{"compound": "TaMoS2Te2", "space_group": "Pm", "system": "sheet, 2 layers", "method": "r²SCAN+rVV10", "cleavage energy [J m-2]": 0.40}
{"compound": "weissbergite (TlSbS2)", "space_group": "P-1", "system": "Te substituting for S (site 4 of 4), 1 in 16", "method": "N12", "remark": "doubtful: it includes the strain energy of another functional's geometry", "ΔE_sub [eV]": 0.42}
{"compound": "barium copper silver oxide BaCuAgO2", "space_group": "C2/c", "method": "r2SCAN meta-GGA", "electron band mass [m_e]": 1.28}
{"compound": "ordered CdSe0.5S0.5", "space_group": "Cmmm", "method": "HSE06 hybrid DFT", "volume per atom [Å3/atom]": 28.6}
{"compound": "LaIr2", "space_group": "Fd-3m", "method": "HSE06 hybrid DFT", "volume per atom [Å3/atom]": 18.8, "lab value": "volume = 18.92 Å³/atom (diffraction)"}
{"compound": "iron bismuth oxide FeBiO4", "space_group": "Cmmm", "method": "r2SCAN meta-GGA", "lattice parameter a [angstrom]": 6.629, "unit cell dimension b [angstrom]": 6.786, "cell length c [angstrom]": 3.228}
{"compound": "Sr5Ca3Ni2S12", "space_group": "R32", "method": "HSE06 hybrid DFT", "electron band mass [m_e]": 0.48}
{"compound": "Mo3TiS4Se4", "space_group": "P3m1", "system": "neutral sulfur vacancy (V_{S}) (site 1 of 4), 36-atom simulation cell", "method": "DFT-LDA", "near-Fermi-level density of states (DOS, window half-width ≈ 0.4 eV) [states/eV per atom]": 0.247}
{"compound": "WK3O3F3", "space_group": "R3", "system": "barium-on-potassium substitution (Ba_{K}) (site 2 of 3), 1 out of 12", "method": "r²SCAN+D3(BJ)-ATM", "ΔE_sub [eV]": -0.19}
{"compound": "iron nickel boride FeNi3B2", "space_group": "C2", "system": "zinc-on-nickel substitution (Zn_{Ni}) (next to 4 B, 4 Fe and 7 Ni), 5.56% Zn doping", "method": "HSE06 hybrid DFT", "near-Fermi-level density of states (DOS, window half-width ≈ 0.4 eV) [states/eV per atom]": 0.286, "spin polarisation in the vicinity of the Fermi level [%]": -22.99, "net μ_spin per cell [μB]": 17.73, "largest single-site spin moment (m_max) [μB]": 2.903}
{"compound": "calcium magnesium germanide CaMgGe", "space_group": "Pnma", "method": "r2SCAN meta-GGA", "volume per atom [Å3/atom]": 23.1}
{"compound": "scandium chromium telluride ScCr2Te4", "space_group": "C2/m", "system": "(110) surface plane, 11.3 Å thick", "method": "HSE06 hybrid DFT", "calculated band gap E_g [eV]": 0.00}
{"compound": "NiReMn2Y2Si4", "space_group": "I-4", "method": "HSE06 hybrid DFT", "magnetic moment [μB/atom]": 0.76}
{"compound": "MgGeO3", "space_group": "Cm", "method": "MACE-MPA-0 (machine-learned potential)", "Debye temperature from elastic constants [K]": 515.0}
{"compound": "iridium nickel antimonide IrNi2Sb6", "space_group": "P-31m", "system": "(10-11) surface plane, 11.3 Å thick", "method": "HISS", "remark": "doubtful: it includes the strain energy of another functional's geometry", "E_surf [J m-2]": 1.00}
{"compound": "MgCu2SiSe4", "space_group": "Pmn21", "system": "Pb substituting for Cu, 1 in 8", "method": "DFT (PBEsol)", "calculated largest spacing between adjacent energy levels near the Fermi level [eV]": 0.806, "calculated energy gap between occupied and unoccupied states [eV]": 0.000}